## monoclinic ordered InP0.625As0.375 (Pm)
PBE results
volume: 27.6 Å³/atom

## trigonal Ga2NAs (P3m1)
PET-MAD-S 1.6 (machine-learned potential) results
volume: 16.7 Å³/atom

## orthorhombic FeAg3 (Pmm2)
PBEsol results
volume: 15.6 Å³/atom

## monoclinic HfZr2TiO8 (Pm), biaxially strained by -2.4% in the (001) plane
PBEsol results
volume: 10.8 Å³/atom

## hexagonal GaP
LDA results
volume: 19.9 Å³/atom
expt.: GaP (F-43m): volume 20.24 Å³/atom (diffraction)

## monoclinic Sc5AlN6 (C2/m), biaxially strained by +1% in the (001) plane
PBE results
volume: 11.2 Å³/atom

## 15R-SiC
PBEsol results
volume: 10.3 Å³/atom
expt.: SiC (P3m1): volume 10.34 Å³/atom (diffraction)

## orthorhombic Fe2Co3PdNi2 (Pmm2)
EAM (force field) results
volume: 11.8 Å³/atom

## trigonal CSi2 (P3m1)
PBE results
volume: 12.9 Å³/atom

## hexagonal Mg3Se2Te (P63mc)
PBEsol results
volume: 28.4 Å³/atom

## tetragonal Sc3GaAlN5 (I4mm), biaxially strained by +1.5% in the (001) plane
PBEsol results
volume: 10.6 Å³/atom

## Cu2CoMnO4 (I-4m2), -0.5% biaxial strain in the (001) plane
PBEsol results
volume: 9.3 Å³/atom